Calculated properties

Within DD-RSH-CAM+SOC, Te_S (3-fold site) in CuLaS₂ (space group P2₁/c, No. 14) (1/16 substitution) is found to have a computed widest gap near the Fermi level of 2.163 eV and a computed gap between filled and empty levels of 2.163 eV.
In the lab, undoped Pb3Mg3P2TeO14 (trigonal, P321) shows a band gap of 4.96 eV. As_P in Pb₃Mg₃P₂TeO₁₄ (space group P321, No. 150) (1/4 substitution) was studied in ωB97X, where its computed widest gap near the Fermi level equals 9.538 eV and its computed gap between filled and empty levels equals 9.538 eV.
Experimentally, undoped TaNO (P21/c) has a band gap of 2.5 eV (approximate value). Lu_Ta in beta-TaNO (dopant: Lu, 25%) was studied in r²SCAN+rVV10, where its computed widest gap near the Fermi level equals 1.105 eV and its computed gap between filled and empty levels equals 0.000 eV.
Neutral Cd_Zn (site 5 of 5) in Zn₅Cd₂MgO₈ (space group Pm, No. 6) (32-atom simulation cell) was studied in HSE06, where its computed widest gap near the Fermi level equals 1.762 eV and its computed gap between filled and empty levels equals 1.762 eV.
Within HSE06+D3, ICl (space group Cm, No. 8) is found to have a computed widest gap near the Fermi level of 3.168 eV and a computed gap between filled and empty levels of 3.168 eV.
Measurements on undoped Nb4Ba5O15 (P-3m1) find a band gap of 3.78 eV (powder, diffuse reflectance). Within LDA, Hf_Nb (3-fold site) in Nb₄Ba₅O₁₅ (space group P3̄m1, No. 164) (1/4 substitution) is found to have a computed widest gap near the Fermi level of 2.302 eV and a computed gap between filled and empty levels of 0.000 eV.
Within PBE0, In3Ga2N5 (space group I-4m2) is found to have a computed widest gap near the Fermi level of 1.794 eV and a computed gap between filled and empty levels of 1.794 eV.
Nb substituting for Hf (site 2 of 3) in Hf3ZrS7Se (space group Pm) (1 in 6) was studied in r²SCANh (remark: doubtful), where its computed widest gap near the Fermi level equals 0.334 eV, its net spin moment of the cell equals 1 μB and its largest spin moment on one atom equals 0.644 μB.
In experiments on undoped SnCdO3 (ilmenite, R-3), the band gap is 3.07 eV. Sr_Cd in ilmenite SnCdO₃ (1/8 substitution) was studied in PBEsol, where its computed widest gap near the Fermi level equals 1.270 eV and its computed gap between filled and empty levels equals 1.270 eV.
Neutral Seᵢ in ZnHg₄Se₂Te₃ (space group Imm2, No. 44) (30-atom simulation cell) was studied in HSEsol, where its computed widest gap near the Fermi level equals 0.246 eV and its computed gap between filled and empty levels equals 0.246 eV.
In the lab, Y2O3 (Ia-3) shows a band gap of 5.6 eV (approximate value). Within OFR2, A-type Y2O3 (space group P-3m1) is found to have a computed widest gap near the Fermi level of 4.207 eV and a computed gap between filled and empty levels of 4.207 eV.
Within HSE06, Sb_Zn in CrZnLa₂O₆ (space group R3̄, No. 148) (1/4 substitution) is found to have a computed widest gap near the Fermi level of 2.215 eV, a computed gap between filled and empty levels of 0.000 eV, a net spin moment of the cell of 11 μB and a largest spin moment on one atom of 2.698 μB.
Within HSE06, Cs_Rb in VRb₂F₄ (space group I4/mmm, No. 139) (1/8 substitution) is found to have a computed widest gap near the Fermi level of 3.284 eV, a computed gap between filled and empty levels of 3.284 eV, a net spin moment of the cell of 0.000 μB and a largest spin moment on one atom of 2.432 μB.
Within PBEsol, N substituting for O (next to 1 Cd and 5 Mg) in Mg3CdO4 (space group Cmmm) (1 in 16) (remark: doubtful) is found to have a computed widest gap near the Fermi level of 1.673 eV.
Within HSE06, Sb_Se (site 1 of 3) in a sheet of Hf₂SSe₃ (1/18 substitution) is found to have a computed widest gap near the Fermi level of 0.753 eV and a computed gap between filled and empty levels of 0.000 eV.
Se substituting for Te in K2TeBr4I2 (space group I4/m) (1 in 4) was studied in RS-DDH, where its computed widest gap near the Fermi level equals 2.804 eV and its computed gap between filled and empty levels equals 2.804 eV.
Neutral As_Al (next to 3 As and 1 P) in Al₃B₂P₃As₂ (space group R3m, No. 160) (70-atom simulation cell) was studied in HSE06 (remark: doubtful), where its computed widest gap near the Fermi level equals 0.838 eV.
Within HSE06, Zn₂Cd₅S₇ (space group P1, No. 1) is found to have a computed widest gap near the Fermi level of 2.330 eV and a computed gap between filled and empty levels of 2.330 eV.
Within PBEsol, Cd5Zn2S6Se (space group R3m) is found to have a computed widest gap near the Fermi level of 1.046 eV and a computed gap between filled and empty levels of 1.046 eV.
Within HSE06+D3(BJ), As substituting for S (site 2 of 10) in Hf2Zr2VS10 (space group P3m1) (1 in 30) (remark: doubtful: the moment doesn't fit the electron count, so bands are partly filled on this k-mesh) is found to have a computed widest gap near the Fermi level of 0.284 eV, a computed gap between filled and empty levels of 0.000 eV, a net spin moment of the cell of 3 μB and a largest spin moment on one atom of 1.520 μB.
Within HSE06, Cd substituting for Li in LiCaSb (space group Pnma) (1 in 8) (remark: doubtful) is found to have a computed widest gap near the Fermi level of 0.408 eV, a net spin moment of the cell of 0.500 μB and a largest spin moment on one atom of 0.044 μB.
In the lab, undoped SnBaO3 (Pm-3m) shows a band gap of 3.0 eV. Within OFR2, Ca_Sn in cubic SnBaO₃ (1/8 substitution) (remark: doubtful: the moment doesn't fit the electron count, so bands are partly filled on this k-mesh) is found to have a computed widest gap near the Fermi level of 2.025 eV and a computed gap between filled and empty levels of 0.000 eV.
Measurements on undoped SrBi2O6 (P-31m) find an optical gap of 2.0 eV (diffuse reflectance). Within HSE06, Se substituting for O in SrBi2O6 (space group P-31m) (1 in 18) is found to have a computed widest gap near the Fermi level of 1.613 eV and a computed gap between filled and empty levels of 1.613 eV.
Within HSE06, M'-LuTaO4 (space group P2/c) is found to have a computed widest gap near the Fermi level of 5.676 eV and a computed gap between filled and empty levels of 5.676 eV.
Within HSE06, Ba3NiN2O (space group P4/mmm) is found to have a computed widest gap near the Fermi level of 1.418 eV, a computed gap between filled and empty levels of 1.418 eV and a largest spin moment on one atom of 1.258 μB.
In experiments on undoped Bi4Si3O12 (I-43d), the optical gap is 4.35 eV (single crystal, transmission cut-off wavelength). Within PBEsol, Cr_Si in Bi₄Si₃O₁₂ (space group I4̄3d, No. 220) (1/6 substitution) (remark: doubtful) is found to have a computed widest gap near the Fermi level of 1.520 eV.
Se_I (site 1 of 3) in Rb₄CsI₅ (space group Immm, No. 71) (1/15 substitution) was studied in HSE06, where its computed widest gap near the Fermi level equals 2.623 eV, its computed gap between filled and empty levels equals 1.636 eV and its net spin moment of the cell equals 1 μB.
Within PBEsol, neutral Vac_W in scheelite-type WBaO₄ (space group I4₁/a, No. 88) (24-atom simulation cell) is found to have a computed widest gap near the Fermi level of 1.891 eV and a computed gap between filled and empty levels of 1.891 eV.
Within HSE06, Al₃In₂Sc₃N₈ (space group P3m1, No. 156) is found to have a computed widest gap near the Fermi level of 2.473 eV and a computed gap between filled and empty levels of 2.473 eV.
As measured, Mo0.5W0.5Se2 (monolayer, P63/mmc) has an optical gap of 1.65 eV (monolayer, 12 K, photoluminescence). MoWSe₄ (space group R3m, No. 160) was studied in rVV10, where its computed widest gap near the Fermi level equals 0.847 eV and its computed gap between filled and empty levels equals 0.847 eV.
AgYCa₂Se₄ (space group P2/m, No. 10) was studied in HSE06, where its computed widest gap near the Fermi level equals 1.446 eV and its computed gap between filled and empty levels equals 1.446 eV.
Ge_As in ScAsO₃ (space group R3m, No. 160) (1/7 substitution) was studied in DSH (remark: doubtful), where its computed widest gap near the Fermi level equals 3.534 eV.